Within the study of doping limits (r2SCAN, against HSE06's band edges), Cs2LiGe3As [R3m] is found to have a p-type dopability limit above the valence band edge of 0.40 eV, an n-type doping limit below the CBM of 0.46 eV and a min(n-type doping limit below CBM, p-type doping limit above VBM) of 0.40 eV.

Within r²SCAN, TiV2Tc3 [P4/mmm] is found to have a magnetic moment per atom of 0.0 μ_B/atom.

Within r²SCAN, Ca3NTe [Pm-3m] is found to have a calculated density of 3.82 g/cm^3, an energy relative to competing phases of 115 meV/atom, a cohesive energy (E_coh) of 3.87 eV atom⁻¹ and a total DOS at the Fermi energy of 0.31 per eV per atom.

cryolite-type Na3ScCl6 was studied in HSE06, where its calculated smallest valence-to-conduction band separation at the same k-point equals 5.65 eV.

Ca2CuCl5 [P-1] was studied in r2SCAN+rVV10, where its heat of formation equals -2.2 eV atom⁻¹.

Within r²SCAN, LiBaP [P63/mmc] is found to have a calculated density of 3.77 g/cm^3, an energy relative to competing phases of -39 meV/atom and a cohesive energy (E_coh) of 3.44 eV atom⁻¹.

K3MoO5 [I4/mmm] was studied in r²SCAN, where its magnetic moment per atom equals 0.0 μ_B/atom.

Within r²SCAN, Co47BeSi23B [Pm] is found to have a calculated density of 7.65 g/cm^3, an energy relative to competing phases of 32 meV/atom, a cohesive energy (E_coh) of 5.01 eV atom⁻¹ and a total DOS at the Fermi energy of 0.47 per eV per atom.

AlSi6 [P-3m1] was studied in r²SCAN, where its atomic volume equals 20 Å³/atom.

Within r²SCAN, CaIrAs [Pnma] is found to have a calculated density of 9.16 g/cm^3, an energy relative to competing phases of 72 meV/atom, a cohesive energy (E_coh) of 4.84 eV atom⁻¹ and a total DOS at the Fermi energy of 0.34 per eV per atom.

Within r²SCAN, the (001) surface of VReSi4 [Cmmm] is found to have a γ_surf of 2.1 J m⁻².

Mo4N5 [P63mc] was studied in r²SCAN, where its heat of formation equals -0.4 eV atom⁻¹.

FeSb2 [I4/mcm] was studied in r²SCAN, where its heat of formation equals 0.2 eV atom⁻¹. In experiments on FeSb2 (Pnnm), the formation enthalpy is -15.1 kJ/mol (298 K).

Within an optimally tuned hybrid with spin-orbit coupling, In2TeSe4 [I4/m] is found to have a calculated band gap E_g of 2.1 eV.

SiAs2O5 [Cmc21] was studied in HSEsol, where its heat of formation equals -1.9 eV atom⁻¹.

Within HSE06, SrNb2O6 [Pbcn] is found to have a calculated band gap E_g of 5.5 eV. Experimentally, SrNb2O6 (P21/c) has a band gap of 4.18 eV (powder, UV-vis diffuse reflectance absorption edge).